First-principles data

SrPtO3 [P63/mmc] by PET-MAD-S 1.6 (machine-learned potential) => lowest optical phonon at the zone centre (negative if imaginary) -72.20 cm⁻¹
AuRhZr [I4mm] by PBEsol => volume 17.2 Å³/atom
Cd5Pb3S7Te [Cm] by MACE-MPA-0 (machine-learned potential) => lowest optical phonon at the zone centre (negative if imaginary) 20.86 cm⁻¹
Ga2In2B4AsP7 [P1], P1 order with 25% unlike pairs by PBEsol (remark: doubtful: the gap is so narrow that the bands may be crossed or inverted) => calculated band gap 0.07 eV
Kr [P63/mmc], +2% uniaxial strain along [1-100] by LDA => electron effective mass 0.40 m_e [lab value: unstrained Kr (solid, Fm-3m): electron mass = 0.5 m_e (from Wannier series of methyl iodide impurity, impurity absorption spectra)]
Al6Te2S [C2/m], on the lattice of Sc6Te2S by r²SCAN => density of states within about 0.2 eV of the Fermi level 0.340 states/eV per atom
Mo2PbCaO8 [I-4] by r²SCAN => formation energy -2.40 eV/atom
MgMnPbF6 [P312] by PBEsol => formation energy -2.72 eV/atom
C6H13ClN2 [Cmc21], at 2 GPa by r2SCAN+D3(BJ) => volume 7.2 Å³/atom [lab value: C6H13ClN2 (Cmc21) at ambient pressure: volume = 8.37 Å³/atom (120 K, diffraction)]
Ba3SiBr2 [Immm] by r²SCAN => lattice constant a 4.856 Å, lattice constant b 6.702 Å, lattice constant c 14.54 Å, density 4.210 g/cm³, mean distance to the nearest neighbour 3.304 Å
AuRhTa12Sb2 [Pmm2] by LDA => density of states within about 0.4 eV of the Fermi level 0.848 states/eV per atom
MnMgF6 [P312] by AM05 => formation energy -2.89 eV/atom